{"formula": "chalcopyrite CdGeAs2", "sg": "I-42d", "experiment": "band gap = 0.53 eV (chalcopyrite, 298 K)", "xc": "HSE06 hybrid DFT", "calculated band gap [eV]": 0.5}
{"formula": "Sr₂CuO₃", "sg": "Immm, orthorhombic", "case": "(100) in-plane biaxial strain of +3%, no out-of-plane cell relaxation", "experiment": "unstrained Sr2CuO3 (single-chain cuprate, Immm): band gap = 1.5 eV", "xc": "r2SCAN meta-GGA", "calculated band gap [eV]": 0.0}
{"formula": "Hf₃S₃Se₂Te", "sg": "P3m1, trigonal", "xc": "MS1", "calculated band gap [eV]": 0.0}
{"formula": "ordered Sc₂Te₀.₇₅Se₂.₂₅", "sg": "C2, monoclinic", "xc": "HSE06 hybrid DFT", "calculated band gap [eV]": 1.2}
{"formula": "4H-SiC", "case": "+1.5% shear deformation between [1-100] and [11-20]", "experiment": "unstrained SiC (4H, P63mc): band gap = 3.3 eV (indirect)", "xc": "DD-r2SCANH", "calculated band gap [eV]": 3.3}
{"formula": "Mg₂Ir₂Ga₃", "sg": "C2/m, monoclinic", "xc": "r2SCAN meta-GGA", "calculated band gap [eV]": 0.0}
{"formula": "Ba2BiTaO6", "sg": "C2/m", "experiment": "Ba2BiTaO6 (R-3): band gap = 3.2 eV (film, 40 nm, optical absorption)", "xc": "B3LYP", "calculated band gap [eV]": 4.0}
{"formula": "Hf8Ni4As3P", "sg": "Cm", "case": "+0.75% biaxial strain in the (001) plane", "xc": "r2SCAN meta-GGA", "calculated band gap [eV]": 0.0}
{"formula": "LaYAl₂O₆", "sg": "P-3m1, trigonal", "xc": "evGW0@r2SCAN", "calculated band gap [eV]": 5.4}
{"formula": "In3AsS3", "sg": "Cm", "case": "-2.25% biaxial strain in the (010) plane, other dimensions held", "xc": "r2SCAN meta-GGA", "calculated band gap [eV]": 0.9}
{"formula": "AsFCl2", "sg": "Cm", "case": "at 1 GPa", "xc": "PBE0", "calculated band gap [eV]": 5.1}
{"formula": "In6S7", "sg": "P21/m", "case": "-2.25% biaxial strain in the (010) plane, other dimensions held", "experiment": "unstrained In6S7 (P21/m): band gap = 0.93 eV (optical band-edge spectroscopy)", "xc": "GGA-PBEsol", "calculated band gap [eV]": 0.0}